HSE06 run on CaHN (Pnma) finished: computed E_g (direct) = 3.466 eV
HSE06 run on Ba2CuO2F (R-3m), +1% biaxial strain in the (0001) plane finished: computed E_g (direct) = 3.791 eV
RS-DDH+SOC run on BaSrCdBr6 (Imm2) finished: computed E_g (direct) = 4.132 eV
HSEsol run on Pb4SnTe5 (R-3m) finished: computed E_g (direct) = 0.923 eV [measured: Pb0.8Sn0.2Te (alloy, Fm-3m): band gap 0.21 eV (300 K, p-type, electrolyte contact, near-surface region, capacitance-voltage extrapolation)]
MN12-SX run on Tl3VO4 (Imm2), +1.5% uniaxial strain parallel to [100] finished: computed E_g (direct) = 3.770 eV
PBEsol run on ZnHfO3 (R-3) finished: computed E_g (direct) = 4.150 eV
DD-RSH-CAM run on MgLa2HfO6 (C2/m) finished: computed E_g (direct) = 6.872 eV
PBEsol run on AgSc2AsSe2 (I-4m2), +3% strain along [100], no Poisson relaxation finished: computed E_g (direct) = 1.429 eV
DD-RSH-CAM run on PbZn3Se2Te2 (Amm2) finished: computed E_g (direct) = 2.277 eV
HSE06 run on Be2Zn3Se5 (R3m) finished: computed E_g (direct) = 3.049 eV
HSE06+D3 run on Mg2Al2S3Te2 (P-3m1), external pressure of 3 GPa finished: computed E_g (direct) = 3.683 eV
HSE06 run on Ag3NbS2TeSe (Cm), -2% biaxial strain parallel to (001) finished: computed E_g (direct) = 2.457 eV
HSE06 run on Al3P2Sb (Cm) finished: computed E_g (direct) = 1.489 eV
M08-HX run on InGa2AlP4 (R3m), on the lattice of InGa2AlAs4 finished: computed E_g (direct) = 3.771 eV
DSH run on Pb2TiF8 (C2/m), in the unit cell of Sn2TiF8 finished: computed E_g (direct) = 6.384 eV
r2SCAN0 run on Li4Sn2Se3STe2 (P1) finished: computed E_g (direct) = 3.684 eV
HSE06 run on Sr2Ag2PAs (P-6m2) finished: computed E_g (direct) = 0.567 eV
HSE06 run on Zn2SiO4-II, external pressure of 3 GPa finished: computed E_g (direct) = 4.907 eV [measured: Zn2SiO4 (willemite, R-3) at ambient pressure: band gap 5.4 eV]
PBE0+SOC run on Cd7S2Te5 (R3m) finished: computed E_g (direct) = 1.278 eV
AM05 run on MgCN2 (R-3m), at 16 GPa finished: computed E_g (direct) = 4.735 eV
HSE06 run on MgPbSn2Te4 (P2/m), +3% biaxial strain in the (001) plane finished: computed E_g (direct) = 0.667 eV, E_strain = 11.27 meV atom⁻¹, average of the two in-plane principal stresses (tension taken as positive) = 1.871 GPa
HSE06 run on wurtzite GaN (P63mc), (10-10) in-plane biaxial strain of +3%, no out-of-plane cell relaxation finished: computed E_g (direct) = 2.661 eV, E_strain = 28.91 meV atom⁻¹, average of the two in-plane principal stresses (tension taken as positive) = 12.75 GPa [measured: unstrained GaN (2H, P63mc): band gap 3.44 eV (direct)]
mBJ run on Mg4Se3Te (Cm) finished: computed E_g (direct) = 3.229 eV
HSE06 run on ScAl4N5 (I-4m2), -2.25% strain along [100], no Poisson relaxation finished: computed E_g (direct) = 3.729 eV [measured: Al0.8Sc0.2N (alloy, P63mc): band gap 5.0 eV (film, absorption edge from spectroscopic ellipsometry)]